| Crystal | Symmetry | System | experiment | Theory | Remark | Result |
|---|---|---|---|---|---|---|
| Ti2NiAu | P4mm, No. 99 | +2.4% biaxial strain in the (100) plane | - | r2SCAN | - | lattice parameter c 6.170 Å; mass density 9.486 g/cc; average nearest-neighbor distance 2.636 Å; shortest Ti nearest-neighbour distance 2.529 Å; maximum distance from Ti to its first-shell neighbors 3.349 Å; out-of-plane strain normal to (100) -2.830 % |
| AgAl3 | Pmmm | - | - | r2SCAN | doubtful: two programs disagree under PBEsol | lattice parameter c 5.766 Å |
| hexagonal diamond Si | P63/mmc | -1.5% biaxial strain in the (10-10) plane | unstrained Si (Si(IV), hexagonal hP4, P63/mmc): a = 3.8, c = 6.28 Å (293 K, metastable phase); unstrained Si (cubic, Fd-3m): density 2.33 g/cm³ (298 K) | r2SCAN | - | lattice parameter c 6.240 Å; mass density 2.373 g/cc; average nearest-neighbor distance 2.331 Å; shortest Si nearest-neighbour distance 2.331 Å; maximum distance from Si to its first-shell neighbors 2.345 Å; out-of-plane strain normal to (10-10) 0.698 % |
| Ta3In | P4/mmm, No. 123 | +1.2% biaxial strain in the (100) plane | - | r2SCAN | - | lattice parameter c 6.435 Å; mass density 14.42 g/cc; average nearest-neighbor distance 2.875 Å; shortest Ta nearest-neighbour distance 2.838 Å; maximum distance from Ta to its first-shell neighbors 3.472 Å; out-of-plane strain normal to (100) -1.221 % |
| TiWVC3 | P3m1, No. 156 | -1% biaxial strain in the (10-10) plane | - | r2SCAN | - | lattice parameter c 7.352 Å; mass density 9.134 g/cc; average nearest-neighbor distance 2.115 Å; shortest W nearest-neighbour distance 2.147 Å; maximum distance from W to its first-shell neighbors 2.163 Å; out-of-plane strain normal to (10-10) 0.616 % |
| Pb3Sn2S4Se | R3m, No. 160 | -1.6% biaxial strain in the (0001) plane | - | r2SCAN | doubtful: the cell's symmetry or starting geometry may have kept it from a lower structure | lattice parameter c 52.46 Å |
| 9R-BaSiO3 | - | +2.4% biaxial strain in the (11-20) plane | unstrained BaSiO3 (P212121): density 4.4 g/cm³ (given as specific gravity) | r2SCAN | - | lattice parameter c 20.45 Å; mass density 5.774 g/cc; average nearest-neighbor distance 2.016 Å; shortest Si nearest-neighbour distance 1.802 Å; maximum distance from Si to its first-shell neighbors 1.930 Å; out-of-plane strain normal to (11-20) -1.151 % |
| BaNi3 | R-3m, No. 166 | +2% uniaxial strain along [0001] | - | r2SCAN | doubtful | lattice parameter c 16.27 Å; shortest Ba nearest-neighbour distance 2.928 Å; maximum distance from Ba to its first-shell neighbors 2.928 Å |
| BaPd2Zn2 | Fmmm, No. 69 | - | - | PBEsol | - | lattice parameter c 10.87 Å; mass density 7.805 g/cc; average nearest-neighbor distance 2.713 Å; average distance from Ba to its 16 nearest neighbors 3.419 Å |
| chalcopyrite CuAlSe2 | I-42d | -1% biaxial strain in the (100) plane | unstrained CuAlSe2 (chalcopyrite, I-42d): a = 5.602, c = 10.944 Å, density 4.7 g/cm³ | r2SCAN | - | lattice parameter c 10.94 Å; mass density 4.813 g/cc; average nearest-neighbor distance 2.402 Å; shortest Cu nearest-neighbour distance 2.414 Å; maximum distance from Cu to its first-shell neighbors 2.414 Å; out-of-plane strain normal to (100) 1.192 % |
| BaCdIn3 | I-4m2, No. 119 | +1% uniaxial strain along [100] | - | r2SCAN | - | lattice parameter c 12.32 Å; mass density 6.670 g/cc; average nearest-neighbor distance 3.071 Å; shortest Ba nearest-neighbour distance 3.747 Å; maximum distance from Ba to its first-shell neighbors 3.952 Å; mean strain normal to the load axis -0.245 % |
| Cu2CdSnTe4 | I-42m | +2.25% uniaxial strain along [100] | unstrained Cu2CdSnTe4 (I-42m): a = 6.198, c = 12.256 Å (powder); unstrained Cu2CdSnTe4 (stannite, I-42m): density 6.127 g/cm³ (300 K, X-ray) | r2SCAN | - | lattice parameter c 12.27 Å; mass density 5.928 g/cc; average nearest-neighbor distance 2.650 Å; shortest Cu nearest-neighbour distance 2.591 Å; maximum distance from Cu to its first-shell neighbors 2.593 Å; mean strain normal to the load axis -0.826 % |
| ZnMoF6 | R-3, No. 148 | - | - | r2SCAN | - | lattice parameter c 14.08 Å; mass density 4.352 g/cc; average nearest-neighbor distance 1.969 Å |
| scheelite SrWO4 | - | -1.6% uniaxial strain along [110] | unstrained SrWO4 (I41/a): a = 5.417, c = 11.951 Å (powder, diffraction); unstrained SrWO4 (scheelite, I41/a): density 6.35 g/cm³ (calculated from X-ray cell) | r2SCAN | - | lattice parameter c 11.99 Å; mass density 6.371 g/cc; average nearest-neighbor distance 1.916 Å; shortest Sr nearest-neighbour distance 2.575 Å; maximum distance from Sr to its first-shell neighbors 2.624 Å; mean strain normal to the load axis 0.488 % |
| Ba3SrSbBr5 | Imm2 | - | - | r2SCAN | doubtful: two programs disagree under PBEsol | lattice parameter c 8.900 Å |
| NaTlSeTe | I2_12_12_1, No. 24 | - | - | PBEsol | doubtful | lattice parameter c 11.59 Å |